DFT-PBE predicts that Li3Ca2Mg (P6_3/mmc, hexagonal) has a volume of 27.6 Å³ per atom. DFT-r2SCAN predicts that Cr2FeCoAs2 (I-42d, tetragonal) has a volume of 14.5 Å³ per atom. DFT-r2SCAN gives Tl2Cd2Te3 (C2/m) a volume of 36.1 Å³ per atom. DFT-r2SCAN predicts that LuNiSi (Pnma, orthorhombic) has a volume of 15.9 Å³ per atom. DFT-r2SCAN predicts that TiFe2Ni (F-43m) has a volume of 12.4 Å³ per atom. DFT-PBE gives PbIF (P4/nmm) a volume of 30.6 Å³ per atom. As measured, it has a volume of 26.33 Å³/atom (293 K, diffraction). DFT-r2SCAN gives HfAg (P4/nmm, tetragonal) a volume of 19.3 Å³ per atom. r2SCAN+D4 gives GeI4Br (P-1, triclinic) a volume of 42.4 Å³ per atom.